r2SCAN predicts that half-Heusler LiMgBi has a cell volume per atom of 25.8 Å^3/atom.
r2SCAN gives vanadium(IV) oxide(M) (spin-unpolarized) a formation enthalpy of -2.57 eV atom⁻¹. In the lab, VO2 (alpha, monoclinic, P21/c) shows a formation enthalpy of -717.6 kJ/mol (298 K).
r2SCAN predicts that molybdenum mononitride (MoN) (space group P6̄m2) has a mass density of 9.11 g/cm³, a cohesive energy of the solid of 5.69 eV atom⁻¹ and a total density of states (TDOS) at EF of 0.43 per eV per atom. As measured, MoN (hexagonal) has a density of 9.2 g/cm³ (298 K).
r2SCAN predicts that LiNi(SO4)F (space group P-1) has a cell volume per atom of 10.7 Å^3/atom.
r2SCAN+rVV10 gives beta-molybdenum(III) chloride a cell volume per atom of 22.6 Å^3/atom. When it is measured, the volume is 22.32 Å³/atom (diffraction).
PBE predicts that LaTeBr (space group P2₁/c) has a formation enthalpy of -1.76 eV atom⁻¹.
r2SCAN with independent particles and G0W0's gap predicts that MgIn2Se4 (space group R-3m) (gap: G0W0, wavelength: 589, thickness: 500) has a spread of the absorption onset energy E_onset between polarisations of 0.63 eV, an α(589 nm) of 1.14 per μm, a photovoltaic efficiency limit for an absorber thickness of 500 nm of 20.4 % and a high-frequency dielectric constant ε∞ in the independent-particle approximation of 5.87.
r2SCAN+rVV10 gives diarsenic trisulfide (As₂S₃) (space group Cm) a cell volume per atom of 25.8 Å^3/atom. Measurements on As2S3 (P21/c) find a volume of 23.14 Å³/atom (diffraction).